Computed values

formula & symmetry & case & functional & remark & result & experiment \\
\hline
CdSnGeO₂Br₂ & Cm & - & HSE06 & doubtful: it includes the strain energy of another functional's geometry & ΔE_mix vs. C2/m CdSn₂O₂Br₂ and C2/m CdGe₂O₂Br₂ 1.414 meV per atom & - \\
Hf₂Sn₂Te₃S₅ & P1 & - & r²SCAN & doubtful: it includes the strain energy of another functional's geometry & ΔE_mix vs. C2/m HfSnS₄ and C2/m HfSnTe₄ 5.566 meV per atom & - \\
Zn3SnTe4 & I-42m & - & r²SCAN & without LO-TO splitting & highest optical phonon frequency at Γ 178 cm^-1 & - \\
barium strontium calcium telluride (Ba₂SrCaTe₄) & P2/m & - & WC & - & V/N 37.7 Å³ per atom & - \\
intermetallic Nb₂Pd₃Pt₃ & C222 & - & PBEsol & - & density of states within about 0.4 eV of the Fermi energy 0.529 states/eV per atom; G_VRH 108.2 GPa; Young's modulus (Voigt–Reuss–Hill average) 284.3 GPa; maximum zone-centre vibrational frequency of the computational cell 216.3 cm^-1; ΔE_mix vs. I4/mmm NbPd₃ and I4/mmm NbPt₃ -14.04 meV per atom; Poisson's ratio from the Hill-averaged bulk and shear moduli 0.314 & - \\
PS₂ & C2 & - & rVV10 & without LO-TO splitting & highest optical phonon frequency at Γ 469 cm^-1 & - \\
sodium aluminum gallium sulfide (Na₂AlGaS₄) & I-4 & - & LDA & - & Debye temperature derived from elastic moduli 233.5 K & - \\
intermetallic ZrPtGa & P6₃/mmc & +1.5% uniaxial strain along [11-20] & rev-vdW-DF2 & - & density of states within about 0.2 eV of the Fermi energy 0.517 states/eV per atom; longitudinal stress in uniaxial tension (+) or compression (−) 3.022 GPa & - \\
W2Nb2CN & P3m1 & - & HSE06 & without LO-TO splitting & highest optical phonon frequency at Γ 665 cm^-1 & - \\
tin lead arsenide (Sn₅PbAs₆) & Cm & - & rVV10 & - & G_VRH 18.30 GPa; Young's modulus (Voigt–Reuss–Hill average) 46.45 GPa; Poisson's ratio from the Hill-averaged bulk and shear moduli 0.269 & - \\
intermetallic Ta₅Mo & C2/m & on the lattice of V5Mo & HISS & doubtful: it relaxed to a cell whose proportions differ from the given one's by over 8% & computed bandgap 0.00 eV & - \\
titanium aluminum carbide (Ti₂AlC) & R-3m & - & r²SCAN & - & a 3.056 Å; lattice parameter c 20.66 Å; calculated density 4.017 g cm⁻³; nearest-neighbor distance averaged over all atoms 2.302 Å & Ti2AlC (211 MAX phase, P63/mmc): density = 4.1 g/cm³ \\
BeO & Pm-3n & - & LDA & - & Poisson's ratio from the Hill-averaged bulk and shear moduli 0.282; vL (polycrystal) 11.04 km/s; isotropic aggregate VS 6.077 km/s; Debye temperature derived from elastic moduli 1002 K & BeO (P63mc): Poisson's ratio = 0.26 (ceramic, 99.5% BeO), longitudinal speed of sound = 12.16 km/s (298 K), transverse speed of sound = 7.41 km/s (298 K), Debye temperature = 1173 K \\
MgPbSn2Te4 & P2/m & - & r²SCAN & without LO-TO splitting & highest optical phonon frequency at Γ 162 cm^-1 & - \\
MgCd2ZnO4 & Pmm2 & - & PBEsol & - & formation energy -1.51 eV per atom & - \\
Ba₄Mg₂PdAuSn₄ & Imm2 & - & rev-vdW-DF2 & doubtful: it includes the strain energy of another functional's geometry & formation energy -0.58 eV per atom & - \\
In2GeBr2I2 & C2/m & - & LDA & - & computed bandgap 1.06 eV & - \\
wurtzite BP & P63mc & +1% uniaxial strain along [11-20] & rMGGAC & - & computed bandgap 1.41 eV & unstrained BP (adamantine, F-43m): band gap = 2.0 eV (300 K) \\
intermetallic ZrNi₄Ga & F-43m & - & BEEF-vdW & - & computed bandgap 0.00 eV & - \\
rock-salt SrO & Fm-3m & +1% uniaxial strain along [110] & rigid-ion Morse (force field) & - & V/N 17.1 Å³ per atom & unstrained SrO (Fm-3m): volume = 17.18 Å³/atom (diffraction) \\
C38-type MnAlGe & - & +2% biaxial strain in the (110) plane & OFR2 & - & density of states within about 0.2 eV of the Fermi energy 0.355 states/eV per atom; degree of spin polarisation around EF 35.43 %; max. atomic spin moment ms 2.337 μB & unstrained MnAlGe (Cu2Sb type, P4/nmm): ordered moment = 1.7 μB (for Mn, M(I) site) \\
Cd6SeTe3S2 & C2 & - & PBEsol & - & V/N 24.0 Å³ per atom & - \\
silver sulfide (Ag₂S) & P2₁2₁2₁ & - & r²SCAN & - & calculated density 7.503 g cm⁻³; nearest-neighbor distance averaged over all atoms 2.573 Å; a 4.333 Å; lattice parameter b 6.916 Å; lattice parameter c 7.321 Å; mean distance between the sulfur site and the 6 closest atoms 2.663 Å & Ag2S (acanthite, P21/c): density = 7.3 g/cm³ (specific gravity) \\
Ba2AgAu4As3 & P-4m2 & on the lattice of Ba2AgAu4Sb3 & mBEEF & - & density of states within about 0.2 eV of the Fermi energy 0.357 states/eV per atom & - \\